With BEEF-vdW, we obtain for CoIr2 (C2/m) an atomic volume of 14 Å³ per atom.

Calculations on bcc elemental iron with EAM (force field) yield an atomic volume of 12 Å³ per atom. When it is measured, the volume is 11.78 Å³/atom (298 K, diffraction).